| Formula | Space group | Case | Method | Remark | Result | lab value |
|---|---|---|---|---|---|---|
| Ga3AlP2N2 | Pm | - | mBJ | - | effective mass of electrons 0.26 m0 | - |
| Al<sub>2</sub>N<sub>3</sub>Y | Imm2 | - | HSEsol | - | theoretical direct gap E<sub>g</sub>,dir 2.886 eV | - |
| S<sub>2</sub>V<sub>3</sub> | I4/mmm | at 6 gigapascals | r2SCAN+D3(BJ) | - | density of states within about 0.2 eV of the Fermi energy 0.609 states/eV per atom | - |
| alpha-MgH2 | P42/mnm | at 1.5 GPa | GGA-PBEsol | doubtful | average linear CTE at room temperature 2.407 ×10⁻⁶ K⁻¹; basal-plane linear expansion coefficient α<sub>⊥</sub> at room temperature 0.317 ×10⁻⁶ K⁻¹; linear thermal expansion coefficient parallel to the c axis at room temperature 6.586 ×10⁻⁶ K⁻¹; mode-averaged Grüneisen parameter at room temperature 0.199 | - |
| Mg2CdHgS2Se2 | Pmm2 | - | GGA-PBEsol | doubtful | directionally averaged hole effective mass (harmonic mean) 0.344 m0 | - |
| Pb<sub>9</sub>SiSn<sub>2</sub> | P3m1 | - | PET-MAD-S 1.6 (machine-learned potential) | - | elastic tensor component C<sub>44</sub> 11.33 GPa; ν<sub>VRH</sub> 0.336; longitudinal wave velocity of the polycrystalline aggregate 2.619 km/s; transverse elastic wave velocity in the polycrystal 1.303 km/s; θ<sub>D</sub> from elastic constants 129.0 K | - |
| tetradymite (Bi<sub>2</sub>STe<sub>2</sub>) | - | shear strain of +1.2% between the [11-20] and [0001] directions | HSE | - | theoretical band gap 0.7 eV | unstrained Bi2STe2 (R-3m): band gap = 0.22 eV (polycrystal, from the Seebeck coefficient against temperature) |
| Ge<sub>2</sub>NbSc<sub>2</sub>Ti | P-4m2 | - | r²SCAN | without LO-TO splitting | highest-frequency Γ mode without LO–TO splitting 309 cm^-1 | - |
| orthorhombic InO<sub>4</sub>V | - | uniaxially strained by +1.6% along [100] | DFT-LDA | - | E<sub>strain</sub> 1.498 meV per atom; uniaxial normal stress (compression negative) 2.285 GPa | - |
| FrTlIBr | P2/m | - | B3PW91 | - | theoretical band gap 4.2 eV | - |
| AsIn<sub>4</sub>NP<sub>2</sub> | P-4m2 | - | PET-OMat-S (machine-learned potential) | - | lowest zone-centre optic mode frequency (negative when imaginary) 47.75 cm^-1; average lattice thermal conductivity at room temperature 15.10 W/m-K; lattice contribution to the thermal conductivity normal to the c axis at room temperature 16.52 W/m-K; lattice contribution to the c-axis thermal conductivity at room temperature 12.26 W/m-K; orientation-averaged phonon thermal conductivity at room temperature for isotopically pure material 15.13 W/m-K | - |
| AgGeTi<sub>6</sub> | P-6m2 | constrained to the Ti<sub>6</sub>AgSn lattice | HISS | - | theoretical band gap 0.0 eV | - |
| Cu3AsS4 | P-43m | +2.4% biaxial strain in the (001) plane | revTPSS | - | density of states within about 0.2 eV of the Fermi energy 0.323 states/eV per atom | - |
| AsCa<sub>2</sub>PS<sub>6</sub> | R3 | - | SG4 | doubtful: it includes the strain energy of another functional's geometry | formation energy referenced to the R-3 phases of CaPS<sub>3</sub> and CaAsS<sub>3</sub> 3.327 meV per atom | - |
| Na<sub>2</sub>Pd<sub>3</sub> | C2/m | - | DFT-LDA | - | density of states within about 0.4 eV of the Fermi energy 0.780 states/eV per atom | - |
| ordered Mg<sub>0.5</sub>Cd<sub>0.5</sub>SnP<sub>2</sub> | I-4 | - | PET-OMat-S (machine-learned potential) | - | lowest zone-centre optic mode frequency (negative when imaginary) 70.81 cm^-1 | - |